First-principles data

Within HSE06, CdScPS (R3m) is found to have a bulk modulus K of 63 GPa.
HfPdMn (I4mm) was studied in PET-OMat-S (machine-learned potential) (remark: not the ground state), where its bulk modulus K equals 113 GPa.
TaRu2In (Fm-3m) (+2.25% shear deformation between [110] and [001]) was studied in LDA (remark: doubtful: the average over energy may be far from the value at the Fermi level itself, and can even change the other way), where its near-Fermi-level density of states (DOS, window half-width ≈ 0.2 eV) equals 0.145 states/eV per atom.
SrSiCl6 (Fm-3m) was studied in HSEsol+SOC, where its calculated E_gap equals 3.97 eV.
Within PBEsol, monoclinic HfO2 ((001) biaxial strain, ε = -2.25%) is found to have a lattice constant a of 4.963 Å, a b-axis length of 5.041 Å, a c-axis lattice parameter of 5.355 Å, a density of 10.57 g/cc, a mean NN distance of 2.033 Å and a shortest bond length from Hf to its first coordination sphere of 1.997 Å. In experiments on HfO2 (P21/c), a = 5.117, b = 5.175, c = 5.291 Å (on the paper's own axes). In experiments on unstrained HfO2 (monoclinic, baddeleyite type, P21/c), the density is 10.108 g/cm³ (298 K, X-ray density).
Within PBEsol, VB4 (Immm) is found to have a near-Fermi-level density of states (DOS, window half-width ≈ 0.2 eV) of 0.311 states/eV per atom, a G_H of 243.2 GPa, a polycrystalline Young's modulus (Hill) of 560.3 GPa, a Poisson's ratio ν_H in the Hill approximation of 0.152, a v_L (polycrystal) of 12.09 km/s and an isotropic aggregate V_S of 7.745 km/s.
Nb6Pd3Au (Amm2) was studied in PBEsol, where its lowest ω_opt(Γ) (< 0 if imaginary) equals 46.91 1/cm.
Within r2SCANh, NaBi2NbSe6 (C2/m) (remark: doubtful) is found to have a calculated E_g (direct) of 0.734 eV.
HfZr2NbTe8 (C2/m) was studied in MS-B86bl (remark: doubtful: it includes the strain energy of another functional's geometry), where its E_form equals -0.75 eV/atom.
ScB4P5 (I-4) was studied in r2SCAN, where its mean atomic volume equals 13.8 Å³/atom.
HT-TiPtGe ((001) biaxial strain, ε = -2.25%) was studied in PBEsol, where its strain energy equals 16.02 meV/atom and its mean in-plane normal stress in the tension-positive convention equals -7.324 GPa.
Within MS1, Mn6Te5S (R32) (remark: not the ground state; doubtful: it relaxed to a cell whose proportions differ from the given one's by over 8%) is found to have a calculated E_gap of 0.00 eV.
MgAlInGeO6 (R3) was studied in RPA@r2SCAN, where its E_form equals -2.50 eV/atom.
NbSTe (Cm) (P = 1.5 GPa) was studied in rVV10, where its calculated E_gap equals 0.00 eV.
Within PBEsol, LaFeO3 (R-3c) is found to have a near-Fermi-level density of states (DOS, window half-width ≈ 0.2 eV) of 0.556 states/eV per atom, a spin polarization ratio near the Fermi energy of -62.95 % and a maximum atom-resolved spin moment of 2.577 Bohr magnetons. Experiment gives LaFeO3 (Pnma) an ordered moment of 4.6 μB (for Fe).
Within r2SCAN, Ni7PtSn8 (P-3m1) (-2.25% axial strain in the [1-100] direction) is found to have a mean atomic volume of 17.3 Å³/atom.
Within MACE-MPA-0 (machine-learned potential), Zr2Ag (I4/mmm) is found to have an E_form of -0.11 eV/atom.
Within HSE06, In4Al3Sb4As3 (Imm2) (using the Ga4Al3Sb4As3 cell parameters) is found to have a calculated E_gap of 1.28 eV.
Within PBEsol, Pb8Cd2SeS5Te4 (Cm) (remark: doubtful) is found to have an electron effective mass m* of 0.19 m₀.
C3H20N4O10 (Fmm2) (P = 3 GPa) was studied in r2SCAN+D3(BJ), where its maximum first-shell O–neighbour separation r_max equals 1.285 Å and its relative volume variation equals -8.075 %.
Within LDA, Cu6Ge (R-3m) is found to have a near-Fermi-level density of states (DOS, window half-width ≈ 0.2 eV) of 0.288 states/eV per atom.
Within MVS, ZrSnPtSe6 (R3) (at 1 GPa) is found to have a calculated E_gap of 0.99 eV.
Within rVV10, C16H6Cl2N4 (P21/c) (P = 1 GPa) is found to have a mean atomic volume of 10.5 Å³/atom. As measured, C16H6Cl2N4 (P21/c) at ambient pressure has a volume of 11.69 Å³/atom (296 K, diffraction).
Within r2SCAN, K4NiO4 (C2/m) (FM ordering) is found to have a maximum atom-resolved spin moment of 0.964 Bohr magnetons.